{"formula": "HfZr3Si3Ge", "sg": "Pm", "case": "on the lattice of HfTi3Si3Ge", "xc": "PBE", "calculated band gap [eV]": 0.00}
{"formula": "BiVSe4", "sg": "Cm", "xc": "r2SCAN+rVV10", "net moment [μB/atom]": 0.11}
{"formula": "TiHfCN", "sg": "P4/mmm", "xc": "MS2", "density of states within about 0.2 eV of the Fermi level [states/eV per atom]": 0.267, "mean Fermi velocity [10⁵ m/s]": 7.277}
{"formula": "TiTa4NbC6", "sg": "Cm", "case": "uniaxial strain ε = -4.5% along [010]", "xc": "PET-OMAD-S (machine-learned potential)", "volume [Å³/atom]": 10.6}
{"formula": "HfZrAu2Al2", "sg": "P-62m", "xc": "PET-OMat-S (machine-learned potential)", "bulk modulus [GPa]": 130}
{"formula": "rocksalt lead selenide", "xc": "PET-OMat-S (machine-learned potential)", "shear modulus (Hill average) [GPa]": 22.47, "Young's modulus (Hill average) [GPa]": 57.32, "elastic constant C11 [GPa]": 105.9, "elastic constant C12 [GPa]": 10.79, "elastic constant C44 [GPa]": 12.88, "Poisson's ratio (Hill average)": 0.275, "experiment": "shear modulus 25.4 GPa, Young's modulus 64.3 GPa (polycrystal, PECS sintered, resonant ultrasound spectroscopy), C11 124 GPa (cubic), C12 19 GPa (300 K), C44 15.53 GPa (cubic, single crystal, 298 K), Poisson's ratio 0.28"}
{"formula": "Mo4MnFeB4", "sg": "P4/m", "xc": "PBEsol", "energy of formation [eV/atom]": -0.50}
{"formula": "YAl2N3", "sg": "P-3m1", "xc": "PET-MAD-S 1.6 (machine-learned potential)", "shear modulus (Hill average) [GPa]": 136.1, "Young's modulus (Hill average) [GPa]": 335.1, "elastic constant C11 [GPa]": 406.2, "elastic constant C12 [GPa]": 148.3, "elastic constant C13 [GPa]": 62.71, "elastic constant C33 [GPa]": 511.2}
{"formula": "Sn3Ge4Te7", "sg": "C2/m", "xc": "PET-MAD-S 1.6 (machine-learned potential)", "energy of formation [eV/atom]": -0.12}
{"formula": "K2YTe2F", "sg": "Cmmm", "xc": "PBE", "hole mass (harmonic mean over directions) [m_e]": 0.565}
{"formula": "W2Mo", "sg": "P-3m1", "case": "-1.5% biaxial strain in the (0001) plane", "xc": "PBEsol", "lattice constant a [Å]": 4.386, "lattice constant c [Å]": 2.765, "density [g/cm³]": 16.71, "mean distance to the nearest neighbour [Å]": 2.693, "shortest distance from W to its first shell of neighbours [Å]": 2.693, "longest distance from W to its first shell of neighbours [Å]": 2.765}
{"formula": "Ti3W9Al4", "sg": "C2", "case": "+1.6% (001) biaxial strain, out-of-plane dimension fixed", "xc": "PBE", "density of states within about 0.4 eV of the Fermi level [states/eV per atom]": 0.741, "energy relative to the unstrained cell [meV/atom]": 12.18, "mean in-plane stress, positive in tension [GPa]": 7.720}
{"formula": "Zn4SSe2Te", "sg": "I-4", "xc": "PBE", "lattice constant a [Å]": 5.780, "lattice constant c [Å]": 11.53, "density [g/cm³]": 4.993, "mean distance to the nearest neighbour [Å]": 2.448, "shortest distance from Te to its first shell of neighbours [Å]": 2.626, "longest distance from Te to its first shell of neighbours [Å]": 2.626}
{"formula": "tetragonal perovskite potassium niobate", "case": "under biaxial strain of -1.6% in the (001) plane", "xc": "PBE", "remark": "doubtful; without LO-TO splitting", "top optical phonon [cm-1]": 733, "experiment": "unstrained KNbO3 (orthorhombic perovskite, Amm2): highest zone-centre phonon 602 cm⁻¹ (ceramic, 300 K, Raman scattering)"}
{"formula": "CsGeFI2", "sg": "P4/mmm", "xc": "PBEsol", "elastic constant C13 [GPa]": 15.68, "elastic constant C33 [GPa]": 72.44, "elastic constant C44 [GPa]": 14.58, "Poisson's ratio (Hill average)": 0.273, "longitudinal speed of sound in a polycrystal [km/s]": 3.172, "transverse speed of sound in a polycrystal [km/s]": 1.773}
{"formula": "β-Pb3P2O8", "sg": "R-3m", "case": "+3% (11-20) biaxial strain, out-of-plane dimension fixed", "xc": "HSE06@PBE", "calculated smallest direct gap [eV]": 4.572}